Calculated properties

Zn2Sn2S3Se (space group Cm) | SevenNet-l3i5 (machine-learned potential) | mean atomic volume 24.2 A^3/atom
orthorhombic Sn5Ge2Si3 (space group Imm2), (100) in-plane biaxial strain of -1.6% | GFN1-xTB (tight binding) | mean atomic volume 27.3 A^3/atom
β-cristobalite silicon dioxide (space group I-42d), +3% shear deformation between [110] and [001] | DFT-HSE06 | frequency of the lowest Γ-point optical mode (negative values denote imaginary frequencies) 110.9 cm-1
CuAu-I-type PtMn, under uniaxial strain of +0.8% in the [001] direction | DFT-r2SCAN | ΔE vs. the undeformed cell 0.348 meV atom⁻¹ | axial stress under uniaxial loading (tensile positive) 1.067 GPa
Pt3HgO6 (space group Cmmm) | DFT-PBEsol | G_VRH 70.13 GPa | E_Hill 189.9 GPa | νH 0.354 | longitudinal sound speed in the polycrystalline material 4.999 km/s | transverse sound velocity vt of the polycrystalline aggregate 2.379 km/s
Cd3NCl2I (space group Pm) | rVV10 | frequency of the lowest Γ-point optical mode (negative values denote imaginary frequencies) 22.75 cm-1
orthorhombic nickel germanide | DFT-HSE06 | mean atomic volume 13.2 A^3/atom; vs experimental value: volume 13.40 Å³/atom (diffraction)
orthorhombic LaYSn2 (space group Amm2) | DFT-HSE06 | density of states within about 0.2 eV of the Fermi energy 0.535 states/eV per atom | average electron speed at the Fermi level 4.746 10⁵ m/s